First-principles data

compound; space group; system; lab value; theory; calculated band gap [eV]
Cu3AlIn2O6; #12; -; -; r2SCAN; 1.1
ordered GaTe0.5Se0.5; #156; nanosheet, 2L; GaTe0.5Se0.5 (alloy, monoclinic, C2/m): band gap 1.8 eV (nanostructure, photoluminescence); HSE06@PBE; 1.6
Cd4As2S; #156; -; -; r2SCAN; 0.0
GaS; R3m; sheet, 2 layers; GaS (3-layer polytype, R3m): band gap 2.53 eV (nanostructure, optical); HSE06@PBE; 2.8
TiO2; P6222; (11-20) surface, 6.7 Å film; bulk TiO2 (phase not stated): band gap 3.0 eV (298 K); r2SCAN; 3.2
InGa2N3; #8; -; -; LDA; 0.7
ordered Hf0.5Ti0.5O2 (010); #11; film 3.8 angstroms in thickness; Hf0.5Ti0.5O2 (orthorhombic, Pbcn): optical gap 3.42 eV (film, annealed, indirect allowed transition, XPS Hf:Ti 0.38:0.62, optical absorption); PBEsol; 4.2
ordered Cs0.75Rb0.25Br0.5I0.5; #166; -; -; PBEsol+D3(BJ); 4.0